First-principles data

We ran DFT-r2SCAN on MgCd4O5 (I4/m) (+1% biaxial strain in the (100) plane) and found that its average volume per atom is 12 A^3/atom.

When tetragonal copper tin telluride (Cu3SnTe4) (I-42m) is calculated with DFT (LDA), the average volume per atom is 27 A^3/atom.

When SnGeSeTe (P4mm) (at 3 GPa) is calculated with DFT-HSE06 (remark: doubtful: the cells may differ in a second way, such as a distortion that only some of them made, so their differences needn't come from the stated change), the average volume per atom is 26 A^3/atom.

We ran r2SCAN+rVV10 on monoclinic ordered Sn2Se1.5S1.5 (P2/m) and found that its average volume per atom is 25 A^3/atom.

When tetragonal strontium gallium gold nitride (Sr2GaAuN) (P4/mmm) is calculated with DFT-PBEsol, the average volume per atom is 22 A^3/atom.

We ran HISS on orthorhombic Ir-Al compound IrAl5 (Pmmm) ((010) in-plane biaxial strain of +2.4%) and found that its average volume per atom is 15 A^3/atom.

We ran CHGNet 0.3.0 (machine-learned potential) on tetragonal neodymium bismuth oxide (Nd2BiO2) (I4/mmm) and found that its average volume per atom is 23 A^3/atom.

We ran r2SCAN+D3(BJ) on CaIn2O4 (Fd-3m) and found that its average volume per atom is 14 A^3/atom.

We ran DFT-PBEsol on tetragonal C1 Hf3 N2 Zr1 (I4mm) and found that its average volume per atom is 13 A^3/atom.

When Ac2O3 (P-3m1) at ambient pressure is measured, the volume is 18.16 Å³/atom (diffraction). When Ac2O3 (P-3m1) (at 16 GPa) is calculated with DFT-HSE06, the average volume per atom is 16 A^3/atom.

We ran PET-OMat-S (machine-learned potential) on Al3GaN4 (P63mc) and found that its average volume per atom is 11 A^3/atom.

When HgBe4S5 (I-4m2) (-3% uniaxial strain along [110]) is calculated with DFT-r2SCAN, the average volume per atom is 16 A^3/atom.

We ran AM05 on MgLa2TlN (P4/mmm) and found that its average volume per atom is 24 A^3/atom.

When tetragonal Sr-Rh-Ni-Ga compound SrRhNiGa2 (I-4m2) is calculated with rSCAN, the average volume per atom is 19 A^3/atom.

We ran r2SCAN+rVV10+SOC on trigonal As1 In3 P2 (P3m1) and found that its average volume per atom is 26 A^3/atom.

When Hf2ZrS6 (Cm) (-1% uniaxial strain along [100]) is calculated with SOGGA, the average volume per atom is 21 A^3/atom.

We ran rVV10 on rhombohedral Bi1 Ge2 Nb1 O6 (R3) and found that its average volume per atom is 16 A^3/atom.

When RhPt3 (P4/mmm) is calculated with DFT-HSE06, the average volume per atom is 15 A^3/atom.

When NbCoSn (F-43m) is measured, the volume is 17.57 Å³/atom (diffraction). When cubic Nb-Co-Sn compound NbCoSn (F-43m) is calculated with DFT-r2SCAN, the average volume per atom is 17 A^3/atom.

When orthorhombic barium hafnium oxide (Ba2HfO4) (Pbam) is calculated with DFT-HSE06, the average volume per atom is 17 A^3/atom.

We ran DFT-HSE06 on rhombohedral potassium lithium arsenide (KLi2As) (R3m) and found that its average volume per atom is 25 A^3/atom.

When orthorhombic ordered YP0.75Sb0.25 (Cmmm) is calculated with r2SCAN+SOC, the average volume per atom is 25 A^3/atom.

We ran LAK on tetragonal Ti-Hf-Ni-Au compound TiHfNiAu (P4mm) and found that its average volume per atom is 17 A^3/atom.

We ran HSEsol on In2Ga3PAs4 (R3m) and found that its average volume per atom is 24 A^3/atom.

We ran DFT-PBEsol on trigonal Al1 B7 N8 (P3m1) and found that its average volume per atom is 6 A^3/atom.

We ran DFT-r2SCAN on trigonal ordered Ge0.125Si0.875 (P3m1) ((10-10) in-plane biaxial strain of -0.5%) and found that its average volume per atom is 20 A^3/atom.

When CuNiSi4 (R-3m) is calculated with DFT-PBEsol, the average volume per atom is 14 A^3/atom.

We ran MACE-MPA-0 (machine-learned potential) on Y3ZnGa3Ge2 (P-62m) and found that its average volume per atom is 21 A^3/atom.

When tetragonal lanthanum cobalt silicide (LaCoSi) (P4/nmm) is calculated with DFT-PBEsol, the average volume per atom is 19 A^3/atom.

We ran DFT-r2SCAN on tetragonal V-Cu-Al compound VCuAl2 (P4/mmm) and found that its average volume per atom is 13 A^3/atom.

We ran HSEsol on tetragonal calcium nickel boride (CaNi3B) (P4mm) and found that its average volume per atom is 12 A^3/atom.

We ran AM05 on tetragonal Y-Co-In compound YCoIn5 (P4/mmm) and found that its average volume per atom is 21 A^3/atom.